At the DFT-LDA level, Zr2MoGe2Si4 (C2) (at 6 gigapascals) shows a calculated energy gap of 0.00 eV.

At the TM level, W2V2STe7 (P3m1) ((0001) in-plane biaxial strain of +1%) shows a calculated energy gap of 0.00 eV.

At the HISS level, Zr8Cr intermetallic (I4/mmm) shows a calculated energy gap of 0.00 eV.

According to DFT (PBEsol), V2Ni3 (I4/mmm) has a calculated energy gap of 0.00 eV.

According to rVV10, ordered ZrTe1.25S0.75 (Cm) has a calculated energy gap of 0.00 eV.

According to HSE06 hybrid DFT, SrSbVO5 (P-1) ((100) in-plane biaxial strain of -3%) has a calculated energy gap of 3.29 eV.

At the PBEsol+SOC level, CoIrAl (F-43m) (spins parallel) shows a calculated energy gap of 0.00 eV.

At the HSEsol level, Au2Ag2Sn (C2/c) shows a calculated energy gap of 0.00 eV.

At the mTASK level, Rb4K8SbAsBi2 (Imm2) (at 4 gigapascals) shows a calculated energy gap of 3.26 eV.

At the WC level, IrPt2NiAl4 (Cmmm) shows a calculated energy gap of 0.00 eV.

At the PBEsol+DMFT level, strontium calcium ruthenium oxide (SrCaRu2O6) (P4/mmm) (in the SrCaSn2O6 lattice) shows a calculated energy gap of 0.00 eV.

According to SG4, Ge2Te2Se (Cmc21) has a calculated energy gap of 0.00 eV.

According to HSE06 hybrid DFT, lead niobium sulfide (PbNbS3) (Pm-3m) has a calculated energy gap of 0.00 eV. When PbNbS3 (tetragonal) is measured, the band gap is 0 eV (a metal, no gap).

At the DFT (PBEsol) level, tungsten oxide (WO3) (P-421m) (strained +4.5% in shear between [110] and [001]) shows a calculated energy gap of 1.08 eV. In experiments on unstrained WO3 (P21/c), the band gap is 2.7 eV (indirect).

According to optB88-vdW, lutetium carbide (Lu3C2) (P-3m1) has a calculated energy gap of 0.00 eV.

At the PBEsol+DMFT level, TiAlCu3 intermetallic (R-3m) (R-3m ordering, 57% unlike pairs) shows a calculated energy gap of 0.00 eV.

At the vdW-DF-cx level, strontium lanthanum nitride (Sr5LaN4) (C2/m) ((100) in-plane biaxial strain of -0.5%) shows a calculated energy gap of 0.00 eV.

According to r²SCANh, LiCuAlGaSe4 (Aem2) has a calculated energy gap of 1.55 eV.

According to r²SCAN0, lead zinc sulfide (Pb2Zn3S5) (R3m) (at 3 gigapascals) has a calculated energy gap of 1.91 eV.

According to PBEsol+DMFT, MnFe2Ni8 (C2/m) has a calculated energy gap of 0.00 eV.

According to vdW-DF-cx, Sc8SeS5Te6 (Pm) has a calculated energy gap of 0.00 eV.

At the HSE06 hybrid DFT level, ScAuAl intermetallic (P-62c) shows a calculated energy gap of 0.00 eV.

At the HSE06+D3 level, ε-InSe (P-6m2) (+3.6% uniaxial strain along [11-20], other dimensions held) shows a calculated energy gap of 0.92 eV. Experimentally, unstrained InSe (P-6m2) has a band gap of 1.31 eV (4 K, near-band-edge photoluminescence peak).

According to HSE06 hybrid DFT, lanthanum lutetium bismuth antimonide (La3LuBiSb3) (Amm2) has a calculated energy gap of 0.00 eV.